Computed values

CaZn2O3 in Immm was studied in optB88-vdW, where its volume equals 12 Å³ per atom.

Within BEEF-vdW, TaLaBa2O6 in R-3 (+0.75% uniaxial strain parallel to [1-100]) (remark: doubtful: the cells may differ in a second way, such as a distortion that only some of them made, so their differences needn't come from the stated change) is found to have a computed band gap of 3.7 eV.

Within v2-sregTM, PdPtMn6 in Fm-3m is found to have a density of states within about 0.2 eV of the Fermi level of 1.087 states/eV per atom, a spin polarisation near the Fermi level of 12.22 % and a largest spin moment on one atom of 0.844 μB.

Within LDA, BiInSb2S3Te3 in Cm (Cm chemical order, 100% hetero-pairs) is found to have a computed band gap of 0.3 eV.

Within HSE06, SbGaN2 in P-3m1 (lattice parameters set to AlGaN2 values) is found to have a computed band gap of 0.0 eV.

Pb3ZnSe2Te2 in R-3m was studied in r2SCAN (remark: doubtful: the gap is so narrow that the bands may be inverted), where its hole mass (harmonic mean over directions) equals 0.192 m_e.

Within PBEsol, InB3N4 in R3m is found to have a computed band gap of 0.0 eV.

Zn2RbI5 in C2 was studied in HISS+SOC, where its computed band gap equals 4.1 eV.

C10H7F2NO3S in P-1 was studied in r2SCAN+D3(BJ), where its computed smallest direct gap equals 3.189 eV.

In4GaAlN3As3 in Cm was studied in PET-OMAD-S (machine-learned potential), where its volume equals 19 Å³ per atom.

Sn2ZnSr in Cmcm was studied in AM05 (remark: doubtful: it includes the strain energy of another functional's geometry), where its formation energy equals -0.4 eV per atom.

lanthanum oxyorthosilicate in C2/c (biaxial ε_∥ = -3%, (001) plane) was studied in r2SCAN, where its volume equals 16 Å³ per atom.

Within r2SCAN, MoSr3Se6 in C2/m (remark: doubtful: a missing or small moment may come from starting with too little spin, or none) is found to have a density of states within about 0.2 eV of the Fermi level of 0.566 states/eV per atom.

Au2ZnSiSe4 in Pmn21 (-1% uniaxial strain along [001]) was studied in PBEsol+D3(BJ), where its computed band gap equals 0.8 eV.

BaSiV2O8 in P-3m1 was studied in LDA+U, where its computed smallest direct gap equals 3.135 eV.

ZnCoRhTa in I-4m2 was studied in SevenNet-0 (machine-learned potential), where its volume equals 14 Å³ per atom.

Within PBEsol+DMFT, Ni4Cu4Ru in I4/mmm is found to have a largest lasting moment of a d shell in the paramagnet of 0.654 μB, a largest instantaneous moment of a d shell of 1.585 μB and a mass enhancement of the quasiparticles of 1.863.

Within r2SCAN+D3(BJ), C6NH6Br3 in P2_1/m (biaxial ε_∥ = -1%, (001) plane) (remark: doubtful) is found to have a hole mass (harmonic mean over directions) of 2.179 m_e.

corundum-type vanadium sesquioxide (biaxial ε_∥ = -1%, (11-20) plane) was studied in r2SCAN, where its density of states within about 0.2 eV of the Fermi level equals 0.509 states/eV per atom, its spin polarisation near the Fermi level equals 100 %, its largest spin moment on one atom equals 1.904 μB, its energy relative to the unstrained cell equals 1.024 meV/atom and its mean in-plane stress, positive in tension equals -1.728 GPa. In experiments on unstrained V2O3 (R-3c), the ordered moment is 1.2 μB (for V).

Within PET-OMAD-S (machine-learned potential), Al2GaIn2N5 in I-4m2 is found to have a bulk modulus of 164 GPa.

ullmannite-type BiIrSe was studied in HSE06, where its lattice constant a equals 6.307 Å, its density equals 12.71 g/cm³, its mean distance to the nearest neighbour equals 2.595 Å, its shortest distance from Se to its first shell of neighbours equals 2.548 Å and its longest distance from Se to its first shell of neighbours equals 2.725 Å. Experiment gives it a = 6.29 Å (pyrite type, 298 K, ordered) and a density of 12.82 g/cm³ (pyrite type, 298 K, ordered, X-ray density).

Within MS1, B2 PdMn (biaxial ε_∥ = -3%, (111) plane) (remark: not the ground state) is found to have a volume of 14 Å³ per atom. When unstrained PdMn (Pm-3m) is measured, the volume is 15.63 Å³/atom (diffraction).

Within HSE06, HfSiO4 in F-43m (+1.2% uniaxial strain along [110]) is found to have a computed smallest direct gap of 6.266 eV.

GaSnO3 in P-31m was studied in r2SCAN, where its hole mass (harmonic mean over directions) equals 0.818 m_e, its shear modulus (Hill average) equals 41.46 GPa, its Young's modulus (Hill average) equals 110.4 GPa, its elastic constant C11 equals 222.1 GPa and its elastic constant C12 equals 84.88 GPa.